Formula; Space group; Case; Functional; Remark; Result; measured
fcc Ca; #225; -; vdW-DF-cx; -; N(E) within ~0.2 eV of EF 1.238 states/eV per atom; -
ordered NiIn1.5Al0.5; #65; -; PET-OMat-S (machine-learned potential); -; lowest ω_opt(Γ) (< 0 if imaginary) 70.21 cm⁻¹; -
CdCu3S4; #99; -; rev-vdW-DF2; -; "length of lattice vector a 6.406 Å; length of lattice vector c 3.725 Å; mass density 4.685 g cm⁻³; average nearest-neighbor distance 2.352 Å"; -
Cu5NiO8; #166; -; MACE-MPA-0 (machine-learned potential); -; "G_Hill 37.67 GPa; Young's modulus (Voigt–Reuss–Hill average) 104.6 GPa; stiffness matrix element C11 214.4 GPa; stiffness matrix element C12 125.9 GPa; stiffness matrix element C13 121.3 GPa; stiffness matrix element C33 241.4 GPa"; -
YNbO4; #14; ε_biax = -1.5% in the (100) plane; PET-OMAD-S (machine-learned potential); -; average volume per atom 12.8 Å³ per atom; unstrained YNbO4 (C2/c): volume = 12.22 Å³/atom (diffraction)
Mg2PI; R3m; -; PBE+D3(BJ); doubtful; ε(0) 9.5; -
6H-ZnS; -; ε_biax = -3% in the (0001) plane; PBE; -; "hole eff. mass (directional harmonic avg.) 0.429 m₀; E(ε) − E(0) 18.55 meV per atom; mean biaxial stress (tension positive) -4.805 GPa"; unstrained ZnS (phase not stated): hole mass = 0.58 m_e
TiTaRuCo; #99; -; SCAN; -; calculated Eg 0.00 eV; -
ScNbO4; I-4m2; -; PBEsol; -; lowest ω_opt(Γ) (< 0 if imaginary) -42.70 cm⁻¹; -
Cs3NbAl2B3; #189; -; optB88-vdW; -; N(E) within ~0.2 eV of EF 1.023 states/eV per atom; -
BaK2S2; #164; -; LDA; -; calculated direct gap Eg,dir 2.681 eV; -
Co6MoSi6; P6/mmm; -; r²SCAN+rVV10; -; average volume per atom 11.3 Å³ per atom; -
Pd2Ge; #194; pressure: 3 GPa; r²SCAN; -; N(E) within ~0.2 eV of EF 0.482 states/eV per atom; -
AlP; #216; using the AlAs cell parameters; PBEsol; -; bulk modulus K 53 GPa; unstrained AlP (F-43m): bulk modulus = 95 GPa
ordered MgSe0.5Te0.5; #160; -; LDA; -; average volume per atom 29.3 Å³ per atom; -
TaAl5; #167; uniaxial [0001] strain of +2.25%; EAM (force field); doubtful: it relaxed to a cell whose proportions differ from the given one's by over 8%; "E(ε) − E(0) 2.035 meV per atom; tension-positive uniaxial stress 1.697 GPa"; -